DFT results

When intermetallic Zr2MoRh (Fm-3m) is calculated with r2SCAN+rVV10, the net moment is 0.00 μB/atom.
We ran r2SCAN+rVV10 on the strontium tin fluoride Sr2SnF6 (Cmcm) and found that its net moment is 0.00 μB/atom.
We ran DFT-r2SCAN on intermetallic BaPr3Ni4 (P2_1/m) (remark: 4f moments left out) and found that its net moment is 0.00 μB/atom.
We ran DFT-PBE on intermetallic CsY2Pb2 (I4/mmm) and found that its net moment is 0.00 μB/atom.
When the praseodymium scandium germanide PrScGe (I4/mmm) is calculated with DFT-r2SCAN (remark: 4f moments left out), the net moment is 0.33 μB/atom. Measurements on PrScGe (I4/mmm) find a saturation moment per atom of 0.7833 μB (polycrystal, 2 K, magnetization).
When the lithium yttrium antimonide Li3YSb2 (P-3m1) is calculated with r2SCAN+rVV10, the net moment is 0.00 μB/atom.
When ZnAl2Se3S (R-3m) is calculated with r2SCAN+rVV10, the net moment is 0.00 μB/atom.
When the tungsten mercury carbide W12HgC11 (P-6m2) is calculated with DFT-r2SCAN, the net moment is 0.00 μB/atom.
We ran DFT-r2SCAN on intermetallic YGa (Pm-3m) and found that its net moment is 0.00 μB/atom.
We ran r2SCAN+rVV10 on the lead thorium telluride PbThTe3 (Pnma) and found that its net moment is 0.00 μB/atom.
We ran r2SCAN+D4 on ThRhSb (F-43m) and found that its net moment is 0.00 μB/atom.
We ran DFT-r2SCAN on TiCoGe (P-62m) and found that its net moment is 0.00 μB/atom.
We ran HSE06+D3 on Tl5Se2Br (I4/mcm) and found that its net moment is 0.00 μB/atom.
When CuAl2-type iron digermanide is calculated with DFT-PBE, the net moment is 0.00 μB/atom.
When ScAlCO (P3m1) is calculated with r2SCAN+rVV10, the net moment is 0.00 μB/atom.
We ran DFT-r2SCAN on ordered Cs0.5Li0.5Cl (P4/nmm) and found that its net moment is 0.00 μB/atom.